HgF2 (#225) by DFT (r2SCAN) → a 5.549 Å; vs observed: a = 5.551 Å (fluorite or antifluorite)
LuCd4O(BO3)3 (#8) by DFT (r2SCAN) → heat of formation -2.2 eV/atom
rock-salt YN (Fm-3m) by MACE-MPA-0 (a learned potential that was trained on PBE), at its own relaxed structure and not DFT's → cell volume per atom 15 Å^3/atom; vs observed: volume 14.50 Å³/atom (diffraction)
spinel ZnCr2S4 by DFT-PBEsol → heat of formation -0.8 eV/atom